rhombohedral VCaO2 (R-3m, No. 166); r2SCAN, Reuss's bound at 300 K; r2SCAN Reuss-averaged bulk modulus at 300 K: 144.0 GPa
NdAg2Ge2 (I4/mmm); r2SCAN, Reuss's bound at 300 K; r2SCAN Reuss-averaged bulk modulus at 300 K: 84.9 GPa
rhombohedral Ir3ScSi7 (R-3c, No. 167); r2SCAN, Reuss's bound at 300 K; r2SCAN Reuss-averaged bulk modulus at 300 K: 189.0 GPa
trigonal LaSbSiO6 (P312, No. 149); r2SCAN, Reuss's bound at 300 K; r2SCAN Reuss-averaged bulk modulus at 300 K: 156.1 GPa
orthorhombic HfPtO4 (Imma, No. 74); r2SCAN, Reuss's bound at 300 K; r2SCAN Reuss-averaged bulk modulus at 300 K: 173.2 GPa
hexagonal ZrHf2O3 (P-62m, No. 189); r2SCAN, Reuss's bound at 300 K; r2SCAN Reuss-averaged bulk modulus at 300 K: 214.0 GPa
La2WO6 (Pmn21); r2SCAN, Reuss's bound at 300 K; r2SCAN Reuss-averaged bulk modulus at 300 K: 124.3 GPa
trigonal Th6Y3N8 (P-31m, No. 162); r2SCAN, Reuss's bound at 300 K; r2SCAN Reuss-averaged bulk modulus at 300 K: 141.1 GPa
cubic Zn4B6O13 (I-43m, No. 217); r2SCAN, Reuss's bound at 300 K; r2SCAN Reuss-averaged bulk modulus at 300 K: 193.6 GPa; vs measured: bulk modulus 196 GPa (from ultrasonic elastic constants)
trigonal Tl4Pd2Li3 (P-3m1, No. 164); r2SCAN, Reuss's bound at 300 K; r2SCAN Reuss-averaged bulk modulus at 300 K: 50.0 GPa
orthorhombic LuAlO3 (lutetium orthoaluminate) (Pnma, No. 62); r2SCAN, Reuss's bound at 300 K; r2SCAN Reuss-averaged bulk modulus at 300 K: 212.5 GPa
cubic FeLiKRbF6 (F-43m, No. 216); r2SCAN, Reuss's bound at 300 K; r2SCAN Reuss-averaged bulk modulus at 300 K: 42.9 GPa
YMo(BO3)2 (R-3); r2SCAN, Reuss's bound at 300 K; r2SCAN Reuss-averaged bulk modulus at 300 K: 157.7 GPa